DFT (r2SCAN) predicts that ordered Sr2.5Ca0.5Ag2Zn [C2/m, no. 12] has a volume of 29 Å³ per atom.
hybrid DFT (HSE06) gives In3 S6 Sc2 Y1 [C2/m, no. 12] a calculated Eg of 1.1 eV.
MACE-MPA-0 (machine-learned potential) gives Pt1 Rh2 Zn1 [I4/mmm, no. 139] a bulk modulus B0 of 215 GPa.
MACE-MPA-0 (machine-learned potential) gives Cu1 Rh1 Ti1 [C2/c, no. 15] (ε_biax = +1.5% in the (010) plane) a ΔE vs. the undeformed cell of 6.044 meV per atom and a mean in-plane stress (negative in compression) of 4.473 GPa.
hybrid DFT (HSE06) gives C1 V2 [P-3m1, no. 164] (shear strain of +3.6% between the [0001] and [1-100] directions) a mean density of states in a window of roughly ±0.2 eV centred on EF of 0.290 states/eV per atom, a ⟨vF⟩ of 2.934 10⁵ m/s, a ΔE vs. the undeformed cell of 1.653 meV per atom and a shear stress of 1.556 GPa.
DFT (PBEsol) predicts that Mo3 Ta5 [Im-3m, no. 229] has a mean density of states in a window of roughly ±0.2 eV centred on EF of 0.969 states/eV per atom.
PET-OMat-S (machine-learned potential) predicts that Ba1 Ni1 O2 [Cmcm, no. 63] (shear strain of +2.4% between the [001] and [010] directions) has a ΔE vs. the undeformed cell of 0.839 meV per atom and a shear stress of 0.675 GPa.
SevenNet-l3i5+D3(BJ) (machine-learned potential) gives K2NaTiOF5 [I4mm] a heat of formation of -3.1 eV/atom.
r²SCAN+rVV10 gives Cu1 Zn2 Zr3 [P4/mmm, no. 123] a mean density of states in a window of roughly ±0.2 eV centred on EF of 0.827 states/eV per atom.
DFT (r2SCAN) predicts that RbTlIn2Cl4 [P2/m] (+3.6% biaxial strain in the (010) plane, other dimensions held) (remark: without LO-TO splitting) has a highest Γ-point phonon frequency of 137 1/cm.
r²SCAN-L predicts that Au2 Ge1 Hg1 S2 Te2 [Fmm2, no. 42] has a heat of formation of -0.1 eV/atom.
HSE06+D3(BJ) gives Mo1 Re1 S4 [Amm2, no. 38] a calculated Eg of 0.0 eV.
HSE06+D3(BJ) predicts that Ge1 S4 Sc2 [R-3m, no. 166] has a heat of formation of -1.0 eV/atom.
rVV10 gives Hf1 Pt1 Se2 Te2 [Cm, no. 8] a calculated Eg of 0.0 eV.
TASK predicts that Pb2O3 [P21/c] has a calculated Eg of 1.7 eV.
PET-MAD-S 1.6+D3(BJ) (machine-learned potential) predicts that Ga3Al4Sb7 [I-4m2] has a shear modulus (VRH average) of 27.13 GPa, a modulus of elasticity (Hill average) of 69.35 GPa, a stiffness matrix element C11 of 94.21 GPa, a stiffness matrix element C12 of 21.67 GPa, a stiffness matrix element C13 of 40.18 GPa and a stiffness matrix element C33 of 75.87 GPa.
optB86b-vdW gives HfZr3Ta4N4 [I4mm] (remark: doubtful: it includes the strain energy of another functional's geometry) a heat of formation of -1.3 eV/atom.
DFT (PBEsol) predicts that Co10SiGe [C2/m] (remark: doubtful: it relaxed to a cell whose proportions differ from the given one's by over 8%) has a heat of formation of -0.1 eV/atom.
MACE-MPA-0 (machine-learned potential) gives Be4 O1 Te3 [P-43m, no. 215] (remark: without LO-TO splitting) a highest Γ-point phonon frequency of 541 1/cm.
DFT (PBEsol) gives Ga4Al3As7 [R3m] (remark: without LO-TO splitting) a highest Γ-point phonon frequency of 377 1/cm.
hybrid DFT (HSE06) gives In2 Pt1 [Fm-3m, no. 225] (+1.5% strain applied along the [110] axis) a volume of 22 Å³ per atom. When unstrained In2 Pt1 (Fm-3m) is measured, the volume is 21.48 Å³/atom (diffraction).
r²SCANh gives In2Al3As5 [I-4m2] (at 1 GPa) a calculated Eg of 2.0 eV.
PET-OMat-S (machine-learned potential) gives Ca1 Cu1 Sb1 [P63/mmc, no. 194] a volume of 24 Å³ per atom. As measured, Ca1 Cu1 Sb1 (P63/mmc) has a volume of 23.29 Å³/atom (diffraction).
hybrid DFT (HSE06) predicts that Sc2SbSe [R3m] (remark: doubtful: it includes the strain energy of another functional's geometry) has a heat of formation of -1.3 eV/atom.